formula & symmetry & case & method & remark & result & measured \\
\hline
In2NAs & P-4m2 & on the lattice of In2NP & PBE & doubtful & density of states within about 0.2 eV of the Fermi energy 0.124 states/eV per atom & - \\
Pb2CuIn & P4/mmm & using the Pt2CuIn cell parameters & PBE & - & density of states within about 0.2 eV of the Fermi energy 0.300 states/eV per atom; ⟨v_F⟩ 12.31 10⁵ m/s & - \\
AuSn2 & Fm-3m & - & MS2 & - & density of states within about 0.2 eV of the Fermi energy 0.509 states/eV per atom & - \\
AgAsSe2 & R-3m & - & PBEsol+D3(BJ) & - & density of states within about 0.2 eV of the Fermi energy 0.180 states/eV per atom; ⟨v_F⟩ 5.551 10⁵ m/s & - \\
ZrMoCN & P3m1 & - & TPSS & - & density of states within about 0.2 eV of the Fermi energy 0.755 states/eV per atom; ⟨v_F⟩ 2.850 10⁵ m/s & - \\
WZrSe3Te & P3m1 & - & rev-vdW-DF2 & - & density of states within about 0.2 eV of the Fermi energy 0.352 states/eV per atom & - \\
ZrTiSi2 & Pmn2_1 & -2.4% isotropic strain within the (001) plane & LDA & - & density of states within about 0.2 eV of the Fermi energy 0.309 states/eV per atom & - \\
MnCoNi6 & R-3m & - & PBE & - & density of states within about 0.2 eV of the Fermi energy 1.294 states/eV per atom; spin polarization ratio near the Fermi energy -39.27 %; largest on-site spin moment 3.163 μ_B & - \\
Ta2TiSi6 & C222 & - & PBE & - & density of states within about 0.2 eV of the Fermi energy 0.243 states/eV per atom & - \\
VNbO4 & Cmmm & under an applied pressure of 4 GPa & PBEsol & - & density of states within about 0.2 eV of the Fermi energy 0.555 states/eV per atom; spin polarization ratio near the Fermi energy 82.21 %; largest on-site spin moment 1.456 μ_B & - \\
TiZrN2 & P-6m2 & - & PBEsol & - & density of states within about 0.2 eV of the Fermi energy 0.273 states/eV per atom & - \\
Li4HgGeO4 & C2/m & under an applied pressure of 12 GPa & PBEsol & doubtful & density of states within about 0.2 eV of the Fermi energy 0.133 states/eV per atom & - \\
MnFePtNi & Pmmm & +3% biaxial strain in the (010) plane & PBE & not the ground state & density of states within about 0.2 eV of the Fermi energy 1.223 states/eV per atom; ⟨v_F⟩ 2.844 10⁵ m/s; spin polarization ratio near the Fermi energy 28.88 %; largest on-site spin moment 2.776 μ_B & - \\
B2 CaCd & Pm-3m & - & LDA & - & density of states within about 0.2 eV of the Fermi energy 0.647 states/eV per atom; ⟨v_F⟩ 6.883 10⁵ m/s & - \\
Ti3CoPd2Ge3 & Amm2 & -2% uniaxial strain along [001] & PBE & - & density of states within about 0.2 eV of the Fermi energy 0.779 states/eV per atom; total energy per atom referenced to zero strain 2.880 meV atom⁻¹; applied uniaxial stress (σ > 0 for tension) -2.990 GPa & - \\
Fe2Pt2Ni & I4mm & using the Fe2Co2Ni cell parameters & PBEsol & - & density of states within about 0.2 eV of the Fermi energy 1.059 states/eV per atom; spin polarization ratio near the Fermi energy 2.64 %; largest on-site spin moment 1.967 μ_B & - \\
SrCu2As2 & P-3m1 & - & PBEsol+D3(BJ) & - & density of states within about 0.2 eV of the Fermi energy 0.669 states/eV per atom & - \\
Ni2PtPd & C2/m & -3% isotropic strain within the (001) plane & WC & - & density of states within about 0.2 eV of the Fermi energy 1.440 states/eV per atom; ⟨v_F⟩ 2.644 10⁵ m/s; spin polarization ratio near the Fermi energy -66.19 %; largest on-site spin moment 0.764 μ_B & - \\
LiPtGa2 & Fm-3m & - & PBE & - & density of states within about 0.2 eV of the Fermi energy 0.225 states/eV per atom; ⟨v_F⟩ 10.77 10⁵ m/s & - \\
IrCu & P-6m2 & [1-100] axis strained uniaxially by -0.75% & LDA & - & density of states within about 0.2 eV of the Fermi energy 1.186 states/eV per atom; ⟨v_F⟩ 3.047 10⁵ m/s & - \\
YNi & Pm-3m & - & PBE & - & density of states within about 0.2 eV of the Fermi energy 0.665 states/eV per atom; ⟨v_F⟩ 6.324 10⁵ m/s; energy difference ΔE with respect to the Pnma phase 64.76 meV atom⁻¹ & - \\
tetragonal calcium disilicide & - & - & PBEsol & - & density of states within about 0.2 eV of the Fermi energy 0.262 states/eV per atom; ħω_p (directional average) 4.041 eV; bare in-plane plasma frequency ω_p,ab 4.414 eV; free-carrier plasma energy in the c direction 3.167 eV; direction-averaged ρλ 21.62 10⁻¹⁶ Ω m²; basal-plane ρλ 18.90 10⁻¹⁶ Ω m² & - \\
PdNiTe4 & P2/m & -3% biaxial strain in the (001) plane & PBE+D3(BJ) & - & density of states within about 0.2 eV of the Fermi energy 0.480 states/eV per atom; total energy per atom referenced to zero strain 15.02 meV atom⁻¹; avg. in-plane stress (+ = tension) -3.670 GPa & - \\
NaMnP & P4/nmm & -1% biaxial strain in the (100) plane & PBEsol & - & density of states within about 0.2 eV of the Fermi energy 0.515 states/eV per atom; spin polarization ratio near the Fermi energy -35.74 %; largest on-site spin moment 1.297 μ_B; total energy per atom referenced to zero strain 0.500 meV atom⁻¹; avg. in-plane stress (+ = tension) -0.600 GPa & unstrained NaMnP (P4/nmm): ordered moment = 3.63 μB (for Mn, at 15 K, by neutron diffraction) \\
Cd3PBi & P3m1 & at 2 GPa & PBEsol & - & density of states within about 0.2 eV of the Fermi energy 0.313 states/eV per atom & - \\
ReSn2S6 & P-3m1 & - & rVV10 & - & density of states within about 0.2 eV of the Fermi energy 0.274 states/eV per atom; spin polarization ratio near the Fermi energy 51.97 %; largest on-site spin moment 0.649 μ_B & - \\
hcp Pb & P63/mmc & - & PBEsol & - & density of states within about 0.2 eV of the Fermi energy 0.549 states/eV per atom; G_H 11.17 GPa; VRH-averaged elastic modulus E 31.03 GPa; elastic stiffness constant C11 70.83 GPa; elastic stiffness constant C12 43.33 GPa; elastic stiffness constant C13 33.83 GPa & Pb (Fm-3m): shear modulus = 5.59 GPa (293 K, typical value), Young's modulus = 16 GPa (thin rod) \\
Hf2ZrTi2N5 & Imm2 & -1.6% isotropic strain within the (100) plane & r²SCAN & - & density of states within about 0.2 eV of the Fermi energy 0.370 states/eV per atom; total energy per atom referenced to zero strain 10.73 meV atom⁻¹; avg. in-plane stress (+ = tension) -9.902 GPa & - \\
B2 CoFe & - & - & PBE & - & density of states within about 0.2 eV of the Fermi energy 0.683 states/eV per atom; ⟨v_F⟩ 4.018 10⁵ m/s; spin polarization ratio near the Fermi energy -54.87 %; largest on-site spin moment 2.800 μ_B & ordered moment = 3 μB (CuZn type, for Fe, ordered state) \\
Li2I3 & R-3c & - & PBEsol & - & density of states within about 0.2 eV of the Fermi energy 0.965 states/eV per atom & - \\
Pd2GeSi & P2_1 & - & rev-vdW-DF2 & - & density of states within about 0.2 eV of the Fermi energy 0.289 states/eV per atom & - \\
Ti5RuAlC3 & R3m & - & PBE & - & density of states within about 0.2 eV of the Fermi energy 0.444 states/eV per atom & - \\